Calculated properties

[r2SCAN+SOC] YTe2 (space group P4/nmm), (100) surface, 11.0 Å film (remark: doubtful: it includes the strain energy of another functional's geometry): γ_surf = 0.41 J m-2
[r²SCAN] Ta10Nb, (001) film, about 7 Å thick ({510} on the underlying cubic axes), with V for the outermost Ta: theoretical band gap = 0.00 eV
[r²SCAN] Mg5RhCu4 (space group P4/mmm), Li substituting for Mg (site 2 of 3), 1 in 20: electronic DOS in a window of about ±0.4 eV centered on the Fermi energy = 0.292 states/eV per atom
[PET-OMat-S (machine-learned potential)] PdFeCl4 (space group I-4), Al substituting for Fe, 1 in 4: substitutional energy = -2.48 eV
[PBEsol] Pd5Fe3 (space group P4/mmm): lattice parameter a = 2.704 Å, c-axis lattice parameter = 14.85 Å, crystallographic density Dx = 10.70 g/cm³, mean nearest-neighbour distance = 2.613 Å, minimum distance between any two atoms = 2.607 Å
[r2SCAN+D3(BJ)-ATM] Zn4Ag3Rh (110) (space group P4/mmm), 6.5 Å film (remark: doubtful): electronic DOS in a window of about ±0.2 eV centered on the Fermi energy = 0.305 states/eV per atom
[HSE06] Rh8Co (space group I4/mmm), (001) surface, 5.6 Å film (remark: not the ground state): theoretical band gap = 0.00 eV
[PBEsol] RuCaSrBaO6 (space group F-43m) (remark: not the ground state; doubtful: the cell and its end members may not have kept one structure): formation energy referenced to the Fm-3m phases of Ba2CaRuO6 and Sr2CaRuO6 = 2.404 meV/atom
[PBEsol+DMFT] CrAgBaTe3 (010) (space group P2_1/m), 8.5 Å film: largest lasting magnetic moment of any d shell in the paramagnetic regime = 3.579 μ_B, largest instantaneous d-shell magnetic moment = 3.784 μ_B
[HSE06] ZnY2O4 (space group C2/m): theoretical width of the largest electronic gap close to EF = 4.659 eV, theoretical occupied-unoccupied gap = 4.659 eV
[PET-OMat-S (machine-learned potential)] ordered Hf0.25Zr0.25Ti0.5N (11-20) (space group R-3m), 7.8 Å film: γ_surf = 2.40 J m-2
[HSE06] tetragonal InAgSe2, point defect Ga_In, 1 in 10: substitutional energy = -0.08 eV
[r²SCAN] Ca2AgIn8 (space group P4/mmm), neutral Ag vacancy, 44-atom cell: electronic DOS in a window of about ±0.4 eV centered on the Fermi energy = 0.422 states/eV per atom
[HSE06] NiZr2P2 (11-20) (space group P6_3/mmc), 7.5 Å film: electronic DOS in a window of about ±0.2 eV centered on the Fermi energy = 0.440 states/eV per atom
[r2SCAN+SOC] RhLaP (110) (space group I4_1md), 4.3 Å film: γ_surf = 1.16 J m-2
[r²SCAN] wolframite-type NbInO4: average bond length from In to its 6 closest atoms = 2.175 Å
[SevenNet-l3i5+D3(BJ) (machine-learned potential)] ordered Mg0.25Cd0.5Hg0.25S (space group Pm), point defect Bi_Mg, 1 in 4: substitutional energy = 2.76 eV
[r²SCAN] wurtzite InAs (space group P6_3mc), point defect Al_In, 12.5% Al: theoretical width of the largest electronic gap close to EF = 0.402 eV, theoretical occupied-unoccupied gap = 0.402 eV; vs observed: InAs (wurtzite, P63mc): band gap 0.48 eV (nanostructure, 10 K, polarized photocurrent spectroscopy)
[vdW-DF3-opt1] HfZr2NbZn8 (space group Cm): electronic DOS in a window of about ±0.4 eV centered on the Fermi energy = 0.906 states/eV per atom
[r²SCAN] Sr5Ca2 (space group C2/m), Ba substituting for Ca, 1 in 8: electronic DOS in a window of about ±0.4 eV centered on the Fermi energy = 1.199 states/eV per atom
[r²SCAN] NbV3B4 (space group Cm): ΔHf = -0.85 eV atom⁻¹
[HSE06] AuRb3K2O2Te (space group Pmm2): volume = 32.7 Å³/atom
[PET-OMat-S (machine-learned potential)] Sn6CuAu3Pd2 (110) (space group C2/m), 12.3 Å film: γ_surf = 0.66 J m-2
[r²SCAN] B2 IrAl (space group Pm-3m), Li substituting for Ir, 1 in 16: electronic DOS in a window of about ±0.4 eV centered on the Fermi energy = 0.165 states/eV per atom